First-principles data

hexagonal tungsten monocarbide in P-6m2 by r2SCAN0 → shear modulus (isotropic average) 333 GPa, aggregate Young's modulus 797 GPa, ν_iso 0.197, elastic constant C11 812 GPa, elastic constant C12 260 GPa, elastic constant C13 178 GPa [measured: shear modulus 282 GPa (hexagonal), Young's modulus 700 GPa (hexagonal), Poisson's ratio 0.21 (ceramic), C11 720 GPa (single crystal, ultrasonic pulse-echo), C12 254 GPa (single crystal), C13 267 GPa (single crystal)]
Cr5B3 in I4/mcm by rVV10 → Cr spin magnetic moment ms 0.00 Bohr magnetons
chalcopyrite zinc tin diarsenide by r2SCAN+D3 → cell parameter a 5.832 Å, unit-cell parameter c 11.705 Å [measured: a = 5.851, c = 11.703 Å (experimental value quoted from earlier work)]
dipotassium magnesium dicarbonate in R-3m by HSE06+D3 → cell volume per atom 12 Å³ per atom